Y-Al compound Y2Al (space group Pnma, No. 62), treated as non-magnetic by r²SCAN -> D_calc 4.24 g/cm^3, atomization energy per atom 4.28 eV atom⁻¹, electronic density of states at the Fermi level N(EF) 0.784 per eV per atom; vs measured: Y2Al (Pnma): density 4.344 g/cm³ (X-ray density)
lanthanum platinum boride LaPt3B2 (space group P6/mmm, No. 191) by r²SCAN (remark: the magnetic order is undecided) -> net magnetization 0.00 Bohr magnetons per atom
Li7PbBi (space group P3m1), no spin by r²SCAN -> cell volume per atom 18.6 Å^3/atom
cubanite (CuFe2S3) (space group Pnma) by r²SCAN -> calculated bandgap 0.81 eV
LaYMn4 (space group F-43m) by r²SCAN -> D_calc 5.78 g/cm^3, atomization energy per atom 3.51 eV atom⁻¹, electronic density of states at the Fermi level N(EF) 0.764 per eV per atom
copper nickel fluoride CuNi2F6 (space group C2/m, No. 12) by PBE -> formation energy -1.60 eV atom⁻¹
magnesium manganese germanide MgMnGe (space group P4/nmm, No. 129) by r²SCAN -> D_calc 4.79 g/cm^3, energy above the lowest-energy combination of other phases -41 meV per atom, atomization energy per atom 3.24 eV atom⁻¹, electronic density of states at the Fermi level N(EF) 0.29 per eV per atom
potassium magnesium bromide KMgBr3 (space group R3m, No. 160) by r²SCAN -> D_calc 3.00 g/cm^3
actinium nickel manganese oxide Ac2NiMnO6 (space group R-3, No. 148) by PBE+U -> formation energy -2.70 eV atom⁻¹
Na3SbS4 (space group P42/nmc) by r²SCAN -> net magnetization 0.00 Bohr magnetons per atom
Li3O3Sb (space group R-3, No. 148) by r²SCAN -> formation energy -1.85 eV atom⁻¹
lithium iron palladium nitride Li2Fe11Pd3N4 (space group Pmmm, No. 47) by r²SCAN -> energy above the lowest-energy combination of other phases 21 meV per atom, electronic density of states at the Fermi level N(EF) 0.33 per eV per atom
lanthanum nickel boride LaNi3B2 (space group P6/mmm, No. 191) by PBE -> cell volume per atom 11.9 Å^3/atom
Li-Pd compound Li3Pd (space group Fm-3m, No. 225), compare: elements by PBEsol -> band gap calculated with the PBEsol functional 0.00 eV
CoFeAlO4 (space group Imma) by PBE+U -> cell volume per atom 10.4 Å^3/atom
rubidium lanthanum sulfide RbLaS2 (space group R-3m, No. 166) by r2SCAN+rVV10 -> D_calc 3.95 g/cm^3, energy above the lowest-energy combination of other phases -144 meV per atom, atomization energy per atom 4.99 eV atom⁻¹
SrTa2O6 (space group P-31m) by r²SCAN -> cell volume per atom 14.4 Å^3/atom; vs measured: SrTa2O6 (Pnma): volume 13.12 Å³/atom (diffraction)
cobalt sulfide Co4S5 (space group I-4, No. 82), transition: Néel by r2SCAN linear response -> Curie-Weiss temperature from linear response -697 K
Cs4TlIBr4 (space group C2/m) by PBE -> D_calc 3.95 g/cm^3, energy above the lowest-energy combination of other phases 20 meV per atom, atomization energy per atom 2.73 eV atom⁻¹
Re-Ni-Os-Ir compound Re2Ni2OsIr (space group P21/m, No. 11) by r²SCAN -> cell volume per atom 13.1 Å^3/atom
Y3Ni2Ge4 (space group C2/m) by r²SCAN -> cell volume per atom 18.8 Å^3/atom
mercury(II) selenide (space group P6422, No. 181) by PBE -> net magnetization 0.00 Bohr magnetons per atom
sodium platinum aluminum oxide NaPt2AlO6 (space group C2, No. 5) by r2SCAN+rVV10 -> net magnetization 0.00 Bohr magnetons per atom
terbium scandium sulfide TbScS3 (space group R32, No. 155) by r²SCAN -> cell volume per atom 23.4 Å^3/atom